Simulation summary

Compound & Space group & Case & Method & Remark & Volume [Å³ per atom] & expt. \\
\hline
As1 B1 In1 N1 & No. 156 & - & r²SCAN+rVV10 & - & 16.1 & - \\
Co1 Mn1 Pt2 & No. 156 & - & PBEsol & not the ground state & 13.6 & - \\
rocksalt LaSb & No. 225 & - & PET-OMAD-S (machine-learned potential) & - & 34.1 & volume = 33.93 Å³/atom (diffraction) \\
O4 V1 W1 & No. 65 & uniaxially strained by +1.2% along [100] & WC & - & 10.6 & - \\
Cd1 O3 Sn2 & No. 12 & uniaxially strained by +2.4% along [010] & r²SCAN+D3(BJ)-ATM & - & 17.7 & - \\
MoPdGe & P-62m & - & PBE & - & 15.5 & - \\
ordered Sn₀.₅Ge₀.₂₅Si₀.₂₅ & No. 115 & biaxial ε∥ = -1%, (001) plane & r²SCAN+rVV10 & - & 27.5 & - \\
TiSnS3Se & P3m1 & - & PBE+D3(BJ) & - & 20.7 & - \\